Q: What does SevenNet-0 (machine-learned potential) give for PbSi3Ge4 (space group P3m1, trigonal)?
A: The volume is 24.7 Å³ per atom.

Q: What does GFN1-xTB (tight binding) give for MoTiS2Se2 (space group P3m1, trigonal) (+1.5% biaxial strain in the (0001) plane) (remark: doubtful: it relaxed to a cell whose proportions differ from the given one's by over 8%)?
A: The volume is 19.2 Å³ per atom.

Task: estimate the r²SCAN result for face-centered cubic Ti.
Answer: volume 17.4 Å³ per atom
In experiments on Ti (P63/mmc), the volume is 17.64 Å³/atom (diffraction).

Task: estimate the GGA-PBE result for CrHfSi (space group Pnma, orthorhombic).
Answer: volume 15.2 Å³ per atom

Task: estimate the r²SCAN result for NbTe4 (space group P4/mcc, tetragonal).
Answer: volume 30.1 Å³ per atom
In the lab, it shows a volume of 27.67 Å³/atom (diffraction).

Task: estimate the GGA-PBEsol result for FeGeSi (space group Fmmm) (+1.5% biaxial strain in the (001) plane).
Answer: volume 13.2 Å³ per atom

Q: What does PET-OMAD-S (machine-learned potential) give for rhombohedral Sb (space group R-3m)?
A: The volume is 29.8 Å³ per atom.
In the lab, it shows a volume of 30.20 Å³/atom (diffraction).

Q: What does MACE-MPA-0+D3(BJ) (machine-learned potential) give for Cu7InO4 (space group C2/m, monoclinic) (+1% uniaxial strain along [001])?
A: The volume is 13.8 Å³ per atom.

Task: estimate the rev-vdW-DF2 result for Ge2SbAsTe5 (space group P3m1, trigonal).
Answer: volume 28.8 Å³ per atom

Q: What does EAM (force field) give for Cu3Ni2 (space group C2/m, monoclinic) (+2% biaxial strain in the (001) plane)?
A: The volume is 11.8 Å³ per atom.

Task: estimate the GGA-PBE result for rock-salt CsBr (space group Fm-3m).
Answer: volume 50.4 Å³ per atom

Task: estimate the GGA-PBE result for β-NaS (space group P63/mmc, hexagonal) (+1% biaxial strain in the (0001) plane).
Answer: volume 23.3 Å³ per atom
Experimentally, unstrained NaS (R-3m) has a volume of 26.23 Å³/atom (diffraction).

Task: estimate the GGA-PBE result for klockmannite CuSe.
Answer: volume 20.5 Å³ per atom
Experimentally, CuSe (P63/mmc) has a volume of 19.31 Å³/atom (diffraction).

Q: What does GGA-PBEsol give for V3Nb3S8 (space group Pm, monoclinic) (+1.2% biaxial strain in the (100) plane)?
A: The volume is 17.7 Å³ per atom.

Q: What does GGA-PBE give for MnFeB8 (space group P2/m) (-1% uniaxial strain along [001])?
A: The volume is 7.2 Å³ per atom.

Task: estimate the r²SCAN result for In3GaP4 (space group Cmmm).
Answer: volume 19.8 Å³ per atom